DFT results

Task: estimate the BEEF-vdW result for ZrWSn2Se4S4 (P-1).
Answer: average volume per atom 26.0 A^3/atom

Q: What does PET-MAD-S 1.6 (machine-learned potential) give for Mg2GaGe (Amm2, #38)?
A: The average volume per atom is 19.6 A^3/atom.

Q: What does DFT-r2SCAN give for GaAl2N3 (P-3m1, #164) (uniaxially strained by +1% along [11-20])?
A: The average volume per atom is 8.7 A^3/atom.

Q: What does PET-OMAD-S (machine-learned potential) give for ordered Mg0.4Hg0.6S0.8Se0.2 (R3m, #160)?
A: The average volume per atom is 24.8 A^3/atom.

Q: What does DFT-r2SCAN give for Ba3Sc2O7 (I4/mmm)?
A: The average volume per atom is 15.7 A^3/atom.

Task: estimate the vdW-DF2 result for BaAgZn2Ga (Imm2, #44) (at 1 GPa).
Answer: average volume per atom 25.6 A^3/atom

Q: What does PET-MAD-S 1.6 (machine-learned potential) give for Na2SrAsF (P4/mmm, #123)?
A: The average volume per atom is 20.9 A^3/atom.

Q: What does MACE-MPA-0 (machine-learned potential) give for ordered CuIn0.5Ga0.5Te2 (I-42m, #121)?
A: The average volume per atom is 29.8 A^3/atom.

Task: estimate the r²SCAN+SOC result for TiSi2-type titanium digermanide.
Answer: average volume per atom 15.8 A^3/atom
Experiment gives it a volume of 15.97 Å³/atom (diffraction).

Task: estimate the DFT-PBEsol result for KAlPH (P63mc, #186).
Answer: average volume per atom 19.9 A^3/atom

Task: estimate the SCAN result for SrIr2As2 (I4/mmm, #139).
Answer: average volume per atom 19.7 A^3/atom

Q: What does PET-OMat-S (machine-learned potential) give for W2TaAl3 (Cmmm)?
A: The average volume per atom is 15.9 A^3/atom.

Task: estimate the DFT-PBEsol result for TiAu3 (Fmmm, #69).
Answer: average volume per atom 16.6 A^3/atom

Q: What does DFT-r2SCAN give for ordered Cs1.5Rb0.5Se (P-4m2, #115)?
A: The average volume per atom is 48.7 A^3/atom.

Task: estimate the r²SCAN+rVV10 result for Y2Co4SiGeAs2 (Amm2).
Answer: average volume per atom 15.2 A^3/atom

Q: What does optPBE-vdW give for Ti2MoNbRu4 (P4/mmm, #123)?
A: The average volume per atom is 15.2 A^3/atom.